DFT results

1. Pa₂Rh₆B [P4/mmm]: r2SCAN formation energy per atom -0.94 eV per atom
2. MgMnS2 [R-3m]: r2SCAN formation energy per atom -1.36 eV per atom
3. CsAg2AuTe2 [P-1]: r²SCAN+rVV10 formation energy per atom -0.43 eV per atom
4. Ca3WO6 [R-3c]: r²SCAN+U formation energy per atom -3.01 eV per atom [expt.: Ca3WO6 (P21/c): formation enthalpy -2930 kJ/mol (298 K, thermochemical tables)]
5. AuP [I4₁/acd]: r2SCAN formation energy per atom -0.05 eV per atom
6. Co(SO₄)F [C2/c]: r²SCAN+U formation energy per atom -1.54 eV per atom
7. barium metaphosphate [P3̄1m]: PBE formation energy per atom -2.26 eV per atom
8. magnesium silicon arsenide [C222]: r2SCAN formation energy per atom -0.41 eV per atom